DFT results

orthorhombic AuBiTe3 (Cmc2_1) was studied in HSE, where its mass density equals 7.593 g cm⁻³, its mean distance to the closest neighbouring atom equals 2.801 Å, its lattice constant a equals 4.577 Å, its lattice constant b equals 20.10 Å, its length of lattice vector c equals 7.498 Å and its average distance d_avg from Au to the 4 nearest atoms equals 2.741 Å. orthorhombic Ni10S3SeSi2 (Amm2) was studied in r2SCAN+D3(BJ), where its mass density equals 6.495 g cm⁻³, its mean distance to the closest neighbouring atom equals 2.255 Å, its lattice constant a equals 4.953 Å, its lattice constant b equals 4.953 Å, its length of lattice vector c equals 17.06 Å and its average distance d_avg from Se to the 4 nearest atoms equals 2.314 Å. tetragonal MoPtTaTi (I4/mmm) was studied in r²SCAN, where its mass density equals 13.35 g cm⁻³, its mean distance to the closest neighbouring atom equals 2.745 Å, its lattice constant a equals 4.566 Å, its length of lattice vector c equals 12.40 Å, its average distance d_avg from Ti to the 14 nearest atoms equals 2.942 Å and its average distance d_avg from Ta to the 14 nearest atoms equals 2.943 Å. MgCdCu2O4 (Cmmm) was studied in r²SCAN, where its mass density equals 6.675 g cm⁻³, its mean distance to the closest neighbouring atom equals 2.114 Å, its lattice constant a equals 6.189 Å, its lattice constant b equals 8.631 Å, its length of lattice vector c equals 3.053 Å and its average distance d_avg from Cd to the 6 nearest atoms equals 2.269 Å. Ge8Sn4SeSTe10 (Cm) was studied in GGA-PBEsol, where its mass density equals 6.294 g cm⁻³, its mean distance to the closest neighbouring atom equals 2.845 Å, its lattice constant a equals 42.70 Å, its lattice constant b equals 4.199 Å, its length of lattice vector c equals 7.287 Å and its β (conventional cell) equals 99.46 deg. Within r²SCAN, monoclinic SSc3SeTe (C2/c) is found to have a mass density of 4.867 g cm⁻³, a mean distance to the closest neighbouring atom of 2.652 Å, a lattice constant a of 6.860 Å, a lattice constant b of 11.70 Å, a length of lattice vector c of 6.714 Å and a β (conventional cell) of 109.0 deg. Within GGA-PBEsol, tetragonal Cu3SbTe4 (I-42m) is found to have a mass density of 6.275 g cm⁻³, a mean distance to the closest neighbouring atom of 2.573 Å, a lattice constant a of 6.031 Å, a length of lattice vector c of 11.97 Å and an average distance d_avg from Te to the 4 nearest atoms of 2.613 Å. cubic pyrochlore Ge2O7Sc2 was studied in r²SCAN, where its mass density equals 5.169 g cm⁻³, its mean distance to the closest neighbouring atom equals 1.933 Å, its lattice constant a equals 9.627 Å and its average distance d_avg from Ge to the 6 nearest atoms equals 1.876 Å. Within r²SCAN, MnRu2RhGa2 (C2/m) (remark: not the ground state) is found to have a mass density of 10.25 g cm⁻³, a mean distance to the closest neighbouring atom of 2.574 Å, a lattice constant a of 8.481 Å, a lattice constant b of 6.015 Å, a length of lattice vector c of 6.693 Å and a β (conventional cell) of 108.6 deg. Within r²SCAN, tetragonal Fe4Pt5 (I4/mmm) is found to have a mass density of 15.57 g cm⁻³ and an average distance d_avg from Pt to the 12 nearest atoms of 2.727 Å. monoclinic AsCd2P3Sn2 (C2) was studied in r²SCAN, where its mass density equals 4.990 g cm⁻³, its mean distance to the closest neighbouring atom equals 2.548 Å, its lattice constant a equals 13.13 Å, its lattice constant b equals 5.971 Å, its length of lattice vector c equals 6.000 Å and its β (conventional cell) equals 117.0 deg. Within HSE, triclinic GaInSe2Te2 (P1) is found to have a mass density of 5.471 g cm⁻³, a mean distance to the closest neighbouring atom of 2.522 Å, a lattice constant a of 7.258 Å, a lattice constant b of 7.708 Å, a length of lattice vector c of 8.082 Å and an average distance d_avg from Ga to the 4 nearest atoms of 2.580 Å. Within r²SCAN, monoclinic Fe2GeSc2Si3Zr2 (Cm) is found to have a mass density of 5.551 g cm⁻³, a mean distance to the closest neighbouring atom of 2.463 Å, a lattice constant a of 9.893 Å, a lattice constant b of 3.931 Å, a length of lattice vector c of 9.515 Å and a β (conventional cell) of 119.0 deg. rhombohedral CaCd2O6Te (R3) was studied in GGA-PBEsol, where its mass density equals 6.164 g cm⁻³, its mean distance to the closest neighbouring atom equals 2.035 Å, its lattice constant a equals 5.597 Å, its length of lattice vector c equals 14.55 Å and its average distance d_avg from Cd to the 3 nearest atoms equals 2.220 Å. Mo2WPt12 (I4/m) was studied in r²SCAN, where its mass density equals 19.73 g cm⁻³, its mean distance to the closest neighbouring atom equals 2.744 Å, its lattice constant a equals 6.244 Å, its length of lattice vector c equals 11.73 Å, its average distance d_avg from Mo to the 12 nearest atoms equals 2.772 Å and its average distance d_avg from W to the 12 nearest atoms equals 2.768 Å. Within GGA-PBEsol, triclinic Co2FeNiPd (P-1) is found to have a mass density of 9.797 g cm⁻³, a mean distance to the closest neighbouring atom of 2.455 Å, a lattice constant a of 4.357 Å, a lattice constant b of 5.058 Å, a length of lattice vector c of 5.692 Å and an average distance d_avg from Ni to the 12 nearest atoms of 2.549 Å. Within r²SCAN, tetragonal Ag4Hf (I4/mmm) is found to have a mass density of 11.18 g cm⁻³, a mean distance to the closest neighbouring atom of 2.867 Å and an average distance d_avg from Ag to the 10 nearest atoms of 2.896 Å. monoclinic Hf3Rh4Si4Ti (Pm) was studied in r²SCAN, where its mass density equals 10.01 g cm⁻³, its mean distance to the closest neighbouring atom equals 2.523 Å, its lattice constant a equals 6.437 Å, its lattice constant b equals 3.877 Å, its length of lattice vector c equals 7.365 Å and its β (conventional cell) equals 90.24 deg. hexagonal MoPt4W (P6/mmm) was studied in r²SCAN, where its mass density equals 19.07 g cm⁻³, its mean distance to the closest neighbouring atom equals 2.610 Å, its average distance d_avg from Mo to the 14 nearest atoms equals 2.871 Å and its average distance d_avg from W to the 14 nearest atoms equals 2.870 Å. tetragonal Ni5PdTi2 (I4/mmm) was studied in r²SCAN, where its mass density equals 8.541 g cm⁻³, its mean distance to the closest neighbouring atom equals 2.569 Å, its lattice constant a equals 5.161 Å, its length of lattice vector c equals 7.236 Å, its average distance d_avg from Pd to the 12 nearest atoms equals 2.573 Å and its average distance d_avg from Ni to the 12 nearest atoms equals 2.573 Å. CaAuMgZnGa (C2) was studied in r²SCAN, where its mass density equals 6.413 g cm⁻³, its mean distance to the closest neighbouring atom equals 2.717 Å, its average distance d_avg from Zn to the 8 nearest atoms equals 2.819 Å and its average distance d_avg from Mg to the 8 nearest atoms equals 2.820 Å. Within r²SCAN, monoclinic Cd6SeTe5 (Cm) is found to have a mass density of 5.635 g cm⁻³, a mean distance to the closest neighbouring atom of 2.779 Å, a lattice constant a of 16.99 Å, a lattice constant b of 4.588 Å, a length of lattice vector c of 10.92 Å and a β (conventional cell) of 105.6 deg. Sn2SeSC2N2F2 (Pmn21) was studied in r2SCAN+rVV10, where its mass density equals 3.667 g cm⁻³, its mean distance to the closest neighbouring atom equals 1.698 Å, its lattice constant a equals 4.294 Å, its lattice constant b equals 7.649 Å, its length of lattice vector c equals 12.09 Å and its avg. NN distance (S) equals 1.611 Å. monoclinic O4SiSn (Cc) was studied in r²SCAN, where its mass density equals 3.578 g cm⁻³, its mean distance to the closest neighbouring atom equals 1.670 Å, its lattice constant a equals 9.659 Å, its lattice constant b equals 5.031 Å, its length of lattice vector c equals 8.879 Å and its β (conventional cell) equals 114.9 deg. CsKO8BrCl (R3m) was studied in HSE, where its mass density equals 3.066 g cm⁻³, its mean distance to the closest neighbouring atom equals 1.789 Å, its lattice constant a equals 5.946 Å, its length of lattice vector c equals 22.04 Å and its average distance d_avg from Cl to the 4 nearest atoms equals 1.433 Å. Within r²SCAN, triclinic Cd2Hg4S5Se (P1) is found to have a mass density of 6.619 g cm⁻³, a mean distance to the closest neighbouring atom of 2.563 Å, a lattice constant a of 7.298 Å, a lattice constant b of 7.298 Å, a length of lattice vector c of 7.307 Å and an average distance d_avg from Se to the 4 nearest atoms of 2.655 Å. Within r²SCAN, orthorhombic AlAs2Ga3Sb2 (Amm2) is found to have a mass density of 5.059 g cm⁻³, a mean distance to the closest neighbouring atom of 2.529 Å, a lattice constant a of 4.181 Å, a lattice constant b of 8.360 Å, a length of lattice vector c of 11.82 Å and an average distance d_avg from Sb to the 4 nearest atoms of 2.622 Å. monoclinic AgCuGe2P2S2 (Pm) was studied in r²SCAN, where its mass density equals 4.564 g cm⁻³, its mean distance to the closest neighbouring atom equals 2.249 Å, its average distance d_avg from Cu to the 4 nearest atoms equals 2.296 Å and its average distance d_avg from Ag to the 4 nearest atoms equals 2.444 Å. Within GGA-PBEsol, triclinic Co4FeNi12Pt (P-1) is found to have a mass density of 10.22 g cm⁻³, a mean distance to the closest neighbouring atom of 2.430 Å, a lattice constant a of 4.300 Å, a lattice constant b of 6.551 Å, a length of lattice vector c of 7.421 Å and an average distance d_avg from Fe to the 12 nearest atoms of 2.473 Å. orthorhombic BaO6Ru2Sr (Imm2) was studied in r²SCAN, where its mass density equals 6.890 g cm⁻³, its mean distance to the closest neighbouring atom equals 2.118 Å, its lattice constant a equals 5.619 Å, its lattice constant b equals 7.933 Å, its length of lattice vector c equals 5.656 Å and its average distance d_avg from Sr to the 5 nearest atoms equals 2.625 Å. monoclinic AlNbO4 was studied in HSE, where its mass density equals 4.365 g cm⁻³, its mean distance to the closest neighbouring atom equals 1.854 Å, its lattice constant a equals 12.11 Å, its lattice constant b equals 3.757 Å, its length of lattice vector c equals 6.456 Å and its β (conventional cell) equals 107.7 deg. As measured, AlNbO4 (C2/m) has a = 12.156, b = 3.735, c = 6.489 Å (X-ray powder diffraction, on the paper's own axes). Within r²SCAN, Ta2C (Pnma) is found to have a mass density of 15.02 g cm⁻³, a mean distance to the closest neighbouring atom of 2.172 Å, a lattice constant a of 10.91 Å, a lattice constant b of 3.071 Å, a length of lattice vector c of 4.934 Å and an average distance d_avg from Ta to the 3 nearest atoms of 2.186 Å. In the lab, Ta2C (hexagonal) shows a density of 15.1 g/cm³ (298 K).